formula & symmetry & method & result & expt. \\
\hline
Al6O3N4 & P63/mmc & r2SCAN & crystallographic density Dx 3.44 g/cc; decomposition energy (negative if stable) 90 meV per atom; cohesive energy of the solid 5.97 eV/atom & - \\
Pt2Al & Fm-3m & r2SCAN & ΔHf -0.9 eV/atom & Pt2Al (Pmma): formation enthalpy = -0.9121 eV/atom (quoted from the de Boer 1988 and Pretorius 1991 compilations) \\